{"compound": "Ba4Cl5F3", "space_group": "P-43m", "method": "PET-OMAD-S (machine-learned potential)", "highest Γ-point phonon frequency of the simulation cell [1/cm]": 214.1}
{"compound": "Al3BAs4", "space_group": "P-43m", "method": "DFT-PBEsol", "highest Γ-point phonon frequency of the simulation cell [1/cm]": 528.9, "mixing energy relative to AlAs and BAs in the F-43m structure [meV/atom]": 132.8}
{"compound": "LiNaO", "space_group": "F-43m", "method": "DFT-PBEsol", "highest Γ-point phonon frequency of the simulation cell [1/cm]": 471.3}
{"compound": "NaLi3O2", "space_group": "Pn-3m", "method": "DFT-PBEsol", "highest Γ-point phonon frequency of the simulation cell [1/cm]": 574.8, "G_VRH [GPa]": 15.05, "Young's modulus E in the Hill approximation [GPa]": 42.16, "isotropic Poisson ratio (VRH)": 0.401}
{"compound": "K7NaO4", "space_group": "P-43m", "method": "PET-OMAD-S (machine-learned potential)", "highest Γ-point phonon frequency of the simulation cell [1/cm]": 299.0}
{"compound": "ordered AlSb0.5P0.5", "space_group": "P-4m2", "method": "DFT-PBEsol", "highest Γ-point phonon frequency of the simulation cell [1/cm]": 383.3, "mixing energy relative to AlP and AlSb in the F-43m structure [meV/atom]": 70.39}
{"compound": "Ag", "space_group": "Fm-3m", "method": "DFT-PBEsol", "highest Γ-point phonon frequency of the simulation cell [1/cm]": 175.0, "isotropic Poisson ratio (VRH)": 0.365, "speed of sound (longitudinal, polycrystalline) [km/s]": 3.917, "speed of sound (shear waves, polycrystal) [km/s]": 1.806, "θD from elastic constants [K]": 237.3, "measured": "Poisson's ratio 0.37 (fcc), longitudinal speed of sound 3600 m/s (typical value), transverse speed of sound 1610 m/s (298 K), Debye temperature 215 K (fcc, 298 K)"}
{"compound": "CuY", "space_group": "Pm-3m", "method": "DFT-PBEsol", "highest Γ-point phonon frequency of the simulation cell [1/cm]": 166.2, "isotropic Poisson ratio (VRH)": 0.289, "speed of sound (longitudinal, polycrystalline) [km/s]": 4.521, "speed of sound (shear waves, polycrystal) [km/s]": 2.464, "θD from elastic constants [K]": 301.0, "measured": "Poisson's ratio 0.3 (from measured elastic constants); CuY (Pnma): Debye temperature 260 K (calorimetric, calorimetry 2-80 K)"}
{"compound": "ordered BeSe0.5S0.5", "space_group": "P-4m2", "method": "DFT-PBEsol", "highest Γ-point phonon frequency of the simulation cell [1/cm]": 643.0, "mixing energy relative to BeSe and BeS in the F-43m structure [meV/atom]": 14.90}
{"compound": "KNa", "space_group": "Pm-3m", "method": "PET-OMAD-S (machine-learned potential)", "highest Γ-point phonon frequency of the simulation cell [1/cm]": 99.35, "alloy formation energy referenced to the Im-3m phases of sodium and potassium [meV/atom]": 21.21}
{"compound": "Rh", "method": "DFT-PBEsol", "highest Γ-point phonon frequency of the simulation cell [1/cm]": 237.2, "isotropic Poisson ratio (VRH)": 0.254, "speed of sound (longitudinal, polycrystalline) [km/s]": 6.468, "speed of sound (shear waves, polycrystal) [km/s]": 3.712, "θD from elastic constants [K]": 515.7, "measured": "Poisson's ratio 0.26 (fcc), longitudinal speed of sound 6190 m/s, transverse speed of sound 3470 m/s, or 3.47 km/s, Debye temperature 480 K (low-temperature value)"}
{"compound": "BaLi3", "space_group": "Fm-3m", "method": "PET-OMAD-S (machine-learned potential)", "highest Γ-point phonon frequency of the simulation cell [1/cm]": 225.1}